Calculated properties

Compound & Symmetry & Theory & Bulk modulus B [GPa] & observed \\
\hline
Ba$_2$ZnSeO$_6$ & Fm$\bar{3}$m, #225 & DFT-PBE & 115 & - \\
CdO & F-43m & DFT-PBE & 92 & CdO (Fm-3m): bulk modulus = 147 GPa (powder, high-pressure X-ray diffraction) \\
Zr2MoRu3Si3 & Amm2 & PET-OMat-S (machine-learned potential) & 200 & - \\
Nb$_3$Co$_3$Ge$_2$Si & P$\bar{6}$, #174 & MACE-MPA-0 (machine-learned potential) & 199 & - \\
TiMoS4 & Pm & GFN1-xTB (tight binding) & 50 & - \\
LiSbS$_2$ & R$\bar{3}$m, #166 & PBE+D3 & 48 & - \\
monoclinic HfO$_2$ & - & DFT-PBE & 198 & bulk modulus = 195 GPa (X-ray diffraction under pressure) \\
Cd2Cu2S3Se & Cm & SevenNet-l3i5 (machine-learned potential) & 57 & - \\